Simulation summary

[LDA] tantalum ditelluride (R-3m), free-standing 2D crystal, 1L nanosheet: computed band gap = 0.0 eV [experiment: bulk TaTe2 (C2/m): band gap 0 eV (metallic, no gap)]
[PBE] Pd2BaP2 (P4/mmm), La_Ba center, 25% La-doped: lattice parameter a = 4.262 Å, length of lattice vector c = 5.577 Å, average distance from the impurity site to the 16 nearest atoms = 3.424 Å, ΔV_atom/V_atom = -3.748 %
[PBE] Au2Mn (I4/mmm), (001) facet, 4.3 Å thick film: net magnetic moment μ = 1.5 Bohr magnetons per atom
[r²SCAN+SOC] LaB5C (P4mm), (110) facet, 14.7 Å thick film: computed band gap = 0.0 eV
[MEAM (force field)] FeNi3 (I4/mmm): average volume per atom = 11 A^3/atom [experiment: FeNi3 (Pm-3m): volume 11.14 Å³/atom (diffraction)]
[PBE+D3(BJ)] indium monosulfide (P63/mmc), free-standing 2D crystal, 3 layers thick: EA = 4.8 eV
[LDA] ordered Zr0.5Ti0.5O2 (I41/a), (001) facet, 7.8 Å thick film: E_vac − E_VBM = 7.5 eV
[revPBE] Zn2MgO3 (P3m1), neutral v_O center (site 6 of 6), relative to the pure elements, supercell of 36 atoms (remark: doubtful: it includes the strain energy of another functional's geometry): formation energy = 3.2 eV
[PBE0@PBE] OsSbSe (P21/c), (010) surface, 12.6 Å film: E_vac − E_VBM = 5.3 eV
[PBE+D3(BJ)] SbVSe4 (P2/m), free-standing 2D crystal, 1L nanosheet: N(E) within ~0.2 eV of E_F = 0.639 states/eV per atom, spin polarisation near the Fermi level = 34.96 %, maximum atom-resolved spin moment = 0.965 μ_B
[r²SCAN] TlAgSe (Pnma), (010) facet, 11.5 Å thick film: surface energy = 0.3 J/m2
[PBEsol] BAl3N4 (Pm): average high-frequency dielectric constant = 4.785, orientationally averaged refractive index in the long-wavelength limit = 2.187